Simulation summary

InSnPS6 [R3, no. 146] was studied in DFT (PBEsol), where its E_f equals -0.3 eV/atom.

RbVN2 [Fd-3m, no. 227] was studied in PET-OMat-S+D3(BJ) (machine-learned potential), where its E_f equals -0.8 eV/atom.

Within DFT (PBEsol), LaPd4Zn [P-6m2, no. 187] is found to have an E_f of -0.6 eV/atom.

In7Sn5 [Pmm2, no. 25] was studied in vdW-DF3-opt1 (remark: doubtful: it includes the strain energy of another functional's geometry), where its E_f equals 0.0 eV/atom.

Within rMS-RPBEl, IrGe [Pnma, no. 62] (remark: doubtful: it includes the strain energy of another functional's geometry) is found to have an E_f of -0.3 eV/atom. In experiments on IrGe (Pnma), the formation enthalpy is -66.2 kJ/mol, or -0.343 eV per atom (by direct synthesis calorimetry).

C18H12AgS12 [P-1] was studied in HSE06+D3(BJ), where its E_f equals 0.1 eV/atom.

Si5Ge4Sn [Imm2, no. 44] was studied in hybrid DFT (HSE06), where its E_f equals 0.1 eV/atom.

ZrVCu2Pb4 [P4mm, no. 99] was studied in PET-OMat-S (machine-learned potential), where its E_f equals 0.2 eV/atom.

Pb2HgSe2Cl2 [C2/m, no. 12] was studied in DFT (PBEsol), where its E_f equals -0.6 eV/atom.

Hg3TeSe2 [Cmc21, no. 36] was studied in GAM, where its E_f equals -0.1 eV/atom.

WIr2Co [Amm2, no. 38] was studied in vdW-DF2 (remark: doubtful: it includes the strain energy of another functional's geometry), where its E_f equals -0.1 eV/atom.

Within SevenNet-0 (machine-learned potential), Hf6RhSn2 [P-62m, no. 189] is found to have an E_f of -0.4 eV/atom.

CaH2Te2 [P-3m1, no. 164] was studied in MS1 (remark: doubtful: it includes the strain energy of another functional's geometry), where its E_f equals -0.5 eV/atom.

CH7P7O4 [Pc, no. 7] was studied in HSE06+D3(BJ) (remark: doubtful: it includes the strain energy of another functional's geometry), where its E_f equals -0.4 eV/atom.

Within r²SCAN+D3(BJ)-ATM, LaY4 [I4/m, no. 87] is found to have an E_f of 0.0 eV/atom.

Within DFT (r2SCAN), TaW2Ru [Fm-3m, no. 225] is found to have an E_f of 0.1 eV/atom.

Within DFT-LDA, CSe2 [P-3m1, no. 164] is found to have an E_f of 1.3 eV/atom.

Within MACE-MPA-0 (machine-learned potential), Cd4Bi2O [I4/mmm, no. 139] is found to have an E_f of -0.2 eV/atom.

Within RPA@r²SCAN, TiSe2 [R-3m, no. 166] is found to have an E_f of -1.2 eV/atom.

Within DFT-LDA, Ir3Pb4 [R-3m, no. 166] (remark: doubtful: it includes the strain energy of another functional's geometry) is found to have an E_f of 0.4 eV/atom.

In3Al2As5 [R-3m] was studied in DFT (PBEsol), where its E_f equals -0.1 eV/atom.

Within DFT (PBEsol), NiFeSb2O8 [Cmmm] is found to have an E_f of -1.3 eV/atom.

Al2TeSe [P-6m2, no. 187] was studied in PBEsol+D3(BJ) (remark: doubtful: it includes the strain energy of another functional's geometry), where its E_f equals -0.4 eV/atom.

Within MACE-MPA-0 (machine-learned potential), MgHg2ZnSe4 [Ama2, no. 40] is found to have an E_f of -0.6 eV/atom.